[DFT (LDA)] tetragonal RhNiAl2 (P4/mmm): V/N = 12.2 Å3/atom
[DFT-PBE] A15 V3Au (Pm-3n): V/N = 14.4 Å3/atom; vs lab value: V3Au (Pm-3m): volume = 15.57 Å³/atom (diffraction)
[DFT (LDA)] tetragonal W2Ge3 (I4/mmm): V/N = 14.7 Å3/atom
[DFT (r2SCAN)] rhombohedral SbGaP2 (R3m): V/N = 26.8 Å3/atom
[DFT-PBEsol] tetragonal ScCu2Si2 (I4/mmm): V/N = 14.3 Å3/atom
[DFT-PBEsol] cubic Na4ClF3 (Pm-3m): V/N = 15.5 Å3/atom
[DFT-PBE] tetragonal MoZrTiN3 (I4mm): V/N = 10.8 Å3/atom
[DFT-PBEsol] half-Heusler YNiSb: V/N = 20.5 Å3/atom; vs lab value: volume = 20.96 Å³/atom (diffraction)